Computed values

When Ruddlesden–Popper bilayer strontium ruthenate (I4/mmm, #139) (-3.6% uniaxial strain along [001], other dimensions held) is calculated with DFT-PBEsol, the average distance from each atom to its closest neighbor is 2.070 Å, the min. Ru–1NN distance is 1.928 Å and the first-shell Ru bond distance (max.) is 1.951 Å.
When iron(III) bromide (FeBr3) (R-3, #148) is calculated with r2SCAN+rVV10, the cell volume per atom is 27.1 Å³/atom.
When the scandium aluminum indium nitride Sc2AlInN4 (Cm, #8) is calculated with r2SCAN+D3(BJ)-ATM, the cell volume per atom is 10.9 Å³/atom.
When the rubidium iron tin fluoride Rb2Fe3SnF12 (R-3m, #166) is calculated with PBE+U, the cell volume per atom is 17.7 Å³/atom.
When SiGe (Pmma, #51) (-3% biaxial strain in the (010) plane, other dimensions held) is calculated with rSCAN, the energy relative to the unstrained structure is 27.82 meV/atom and the average in-plane stress (tensile positive) is -7.348 GPa.
We ran DFT-PBE on Na4Cl3Br (I4/mmm, #139) (remark: without LO-TO splitting) and found that its maximum zone-center phonon frequency (no LO-TO splitting) is 182 1/cm.
When MgAl2 intermetallic (Cmmm, #65) is calculated with DFT-PBE, the mean density of states in a window of roughly ±0.4 eV centred on E_F is 0.392 states/eV per atom and the total energy with respect to the I4/mmm-ordered phase is -8.021 meV/atom.
When the cadmium tin oxide CdSnO2 (P21/m, #11) is calculated with r2SCAN+rVV10, the calculated minimum direct energy gap is 1.164 eV.
We ran LAK on a sheet of InB2N3 and found that its ionisation energy is 5.36 eV.
We ran DFT-PBE on the scandium indium gallium oxide ScIn2GaO6 (R3, #146) (+0.75% biaxial strain in the (0001) plane) and found that its orientationally averaged effective hole mass (harmonic average) is 1.706 m_e.
We ran DFT-PBEsol on Fe2RhCo (Cmmm) (+1% biaxial strain in the (100) plane) and found that its a-axis lattice constant is 5.660 Å, its b-axis length is 11.78 Å, its length of lattice vector c is 2.895 Å, its D_calc is 9.416 g/cm^3, its average distance from each atom to its closest neighbor is 2.474 Å and its min. Rh–1NN distance is 2.534 Å.
When the nickel ruthenium germanide Ni2RuGe (Fm-3m, #225) is calculated with PW91, the cell volume per atom is 12.6 Å³/atom.
When cubic Laves phase Al2Ca (at 2 GPa) is calculated with DFT (LDA), the mean density of states in a window of roughly ±0.2 eV centred on E_F is 0.471 states/eV per atom.
When AuReO4 (I41/a) is calculated with DFT-r2SCAN (remark: doubtful: it relaxed to a cell whose proportions differ from the given one's by over 8%), the m_e* is 0.66 m_e.
When Au2In intermetallic (P63/mmc, #194) is calculated with DFT-PBE, the mean density of states in a window of roughly ±0.2 eV centred on E_F is 0.284 states/eV per atom.
We ran revPBE on the indium aluminum antimonide InAlSb2 (P-4m2, #115) and found that its ΔH_f is -0.16 eV per atom.
We ran DFT-PBEsol on Y2Mn2O7 (Fd-3m) (spins ferromagnetic) and found that its a-axis lattice constant is 9.855 Å, its D_calc is 5.547 g/cm^3 and its average distance from each atom to its closest neighbor is 1.967 Å. When Y2Mn2O7 (Fd-3m) is measured, a = 9.91 Å (298 K, diffraction).
When cubic PZO (Pm-3m, #221) is calculated with DFT-PBE, the m_e* is 0.28 m_e.
When a sheet of niobium molybdenum telluride NbMoTe4 is calculated with WC, the mean density of states in a window of roughly ±0.2 eV centred on E_F is 0.734 states/eV per atom.
We ran rev-vdW-DF2 on PbZnBiI (P-6m2) and found that its mean density of states in a window of roughly ±0.2 eV centred on E_F is 0.273 states/eV per atom.
When Ti3Al (P63/mmc) (-0.5% uniaxial strain along [0001]) is calculated with DFT-r2SCAN, the a-axis lattice constant is 5.759 Å, the length of lattice vector c is 4.602 Å, the D_calc is 4.286 g/cm^3, the average distance from each atom to its closest neighbor is 2.818 Å, the min. Ti–1NN distance is 2.817 Å and the first-shell Ti bond distance (max.) is 2.942 Å. Experimentally, Ti3Al (α2, P63/mmc) has a = 5.738, c = 4.61 Å (polycrystal, Cr-containing alloy after electromagnetic levitation melting, residual oxygen, X-ray diffraction). Experimentally, unstrained Ti3Al (P63/mmc) has a density of 4.2 g/cm³.
We ran PBE+U on the rubidium manganese mercury fluoride RbMnHg3F9 (P-6c2, #188) and found that its a-axis lattice constant is 7.047 Å and its length of lattice vector c is 13.40 Å.
We ran GLLB-SC on Mo2S3Te (P3m1, #156) (-1.5% biaxial strain in the (0001) plane) and found that its m_e* is 0.63 m_e.
We ran DFT-PBEsol on α-tin (Fd-3m, #227) (at 4 GPa) and found that its cell volume per atom is 32.3 Å³/atom. Measurements on Sn (Fd-3m) at ambient pressure find a volume of 34.19 Å³/atom (diffraction).
When a sheet of tin monoxide (SnO) (-1.5% uniaxial strain along a shortest lattice vector) is calculated with HSE06@PBE, the ionisation energy is 6.12 eV.
When silicon carbide (SiC) (R3m, #160) (at 9 GPa) is calculated with DFT-PBE, the calculated E_g is 0.00 eV. Experimentally, SiC (α, P63mc) at ambient pressure has a band gap of 3.03 eV (0 K, indirect).
We ran MACE-MPA-0 (machine-learned potential) on Al4SbAs3 (P-43m) and found that its bulk modulus is 70 GPa.
When TiOHCl (Pmm2, #25) (-0.8% biaxial strain in the (001) plane) is calculated with DFT (LDA), the net magnetization is 0.06 Bohr magnetons per atom.
We ran DFT-PBEsol on the hafnium cobalt ruthenium boride Hf3CoRu2B3 (Amm2, #38) (+2% biaxial strain in the (100) plane, other dimensions held) and found that its average distance from each atom to its closest neighbor is 2.368 Å, its min. Hf–1NN distance is 2.512 Å and its first-shell Hf bond distance (max.) is 2.829 Å.
When the cesium hafnium sulfide Cs2HfS3 (P21/m, #11) (-0.75% uniaxial strain along [001]) is calculated with DFT-PBEsol, the calculated E_g is 1.46 eV.
When 2H-lead(II) iodide (+3% biaxial strain in the (0001) plane, other dimensions held) is calculated with PBE0, the calculated E_g is 3.57 eV. When unstrained PbI2 (P-3m1) is measured, the band gap is 2.55 eV.
We ran PBE0@PBE on a sheet of Sb4SeTe5 (+2% biaxial strain in its plane) and found that its calculated E_g is 1.30 eV.